DFT results

compound  symmetry  system  functional  result  measured
AgZnPO4  I-4  +0.8% biaxial strain in the (001) plane  DFT-HSE06  mean atomic volume 14.5 Å3/atom  unstrained AgZnPO4 (P21/c): volume 14.08 Å³/atom (296 K, diffraction)
CdMgS3Zn  P63mc  -  DFT-r2SCAN  density ρ 3.667 g/cm3; mean nearest-neighbor separation 2.408 angstrom; lattice constant a 3.987 angstrom; lattice constant c 19.62 angstrom; average distance from the S site to its 4 nearest neighbors 2.447 angstrom  -
InRu2Zr  Fm-3m  -  TM  mean atomic volume 16.7 Å3/atom  -
Br3CsK2  Immm  -  mBEEF  electron effective mass 0.43 mₑ  -